Simulation summary

Q: What does DFT (PBEsol) give for the chalcopyrite InLiTe2(110) surface (6.9 Å film)?
A: The computed minimum direct band gap is 1.603 eV.
Experimentally, bulk InLiTe2 (tetragonal, I-42d) has a band gap of 1.5 eV (direct).

Task: estimate the DFT (PBE) result for CrCoSi2 (space group P2_1).
Answer: net magnetization 0.15 Bohr magnetons per atom

Q: What does non-SCC DFTB+LJ (tight binding) give for a sheet of 3R-MoS2 (space group R3m) (3 layers)?
A: The computed minimum direct band gap is 2.100 eV.

Q: What does DFT (PBEsol) give for the B1 YN(001) surface (7.4 Å film)?
A: The computed E_g is 0.27 eV.
In the lab, bulk YN (Fm-3m) shows a band gap of 1.5 eV.

Task: estimate the DFT (PBEsol) result for calcite-type GaBO3.
Answer: cell parameter a 4.590 Å and lattice parameter c 14.17 Å
In experiments on it, a = 4.571, c = 14.192 Å (single crystal, 293 K, single-crystal X-ray diffraction).

Task: estimate the DFT (PBEsol) result for Pd2PtNi5 (space group P4/mmm).
Answer: mean density of states in a window of roughly ±0.4 eV centred on E_F 1.500 states/eV per atom, degree of spin polarisation around E_F -55.66 % and largest local spin magnetic moment μ_spin 0.781 μ_B

Task: estimate the HSE06@PBE result for the point defect Br_{Cl} in a sheet of ZrNCl (1 in 8).
Answer: computed maximum gap around the Fermi energy 3.143 eV and computed energy of the lowest unoccupied state relative to the highest occupied state 3.143 eV

Task: estimate the DFT (PBEsol) result for a (11-20) film of TlBiTe2 (about 11 Å thick) (remark: doubtful).
Answer: E_vac − E_F 4.30 eV

Q: What does MEAM (force field) give for Ni (space group Im-3m)?
A: The mean atomic volume is 10.9 Å³/atom.
Experiment gives Ni (Fm-3m) a volume of 10.94 Å³/atom (diffraction).

Task: estimate the DFT (PBEsol) result for InAl3Hg2Te8 (space group C2) (remark: doubtful).
Answer: electron band mass 0.18 m₀

Q: What does DFT (PBEsol) give for the point defect V_{Hf}^{0} in ZrHfCN (space group R3m) (28-atom cell)?
A: The mean density of states in a window of roughly ±0.4 eV centred on E_F is 0.172 states/eV per atom.

Q: What does r²SCAN+D3(BJ) give for the point defect As_{Se} (site 4 of 4) in Mo4S3Se4Te (space group Pm) (1 in 8)?
A: The cell parameter a is 5.687 Å, the b-axis lattice constant is 3.288 Å, the lattice parameter c is 12.72 Å, the ⟨d_NN⟩ (dopant site, 3-fold coordination) is 2.523 Å and the lattice volume change on a per-atom basis is -1.026 %.

Task: estimate the r2SCAN meta-GGA result for the D019 Ir3W(0001) surface (8.8 Å film).
Answer: average nearest-neighbor distance 2.635 Å, vertical distance between the film's topmost and bottommost nuclei 6.528 Å and min. internuclear distance 2.623 Å

Q: What does TPSS give for ordered Si2.5Sn0.5C2 (space group P1)?
A: The mean density of states in a window of roughly ±0.4 eV centred on E_F is 0.090 states/eV per atom.

Task: estimate the r2SCAN meta-GGA result for the (001) surface of Ta2TiC3 (space group Immm) (18.7 Å film).
Answer: mean density of states in a window of roughly ±0.2 eV centred on E_F 0.302 states/eV per atom

Task: estimate the DFT (PBE) result for a nanosheet of Pt2Hf2SeS3Te4.
Answer: ΔE_mix vs. isostructural 2D HfPtS2Te2 and 2D HfPtSe2Te2 -11.58 meV per atom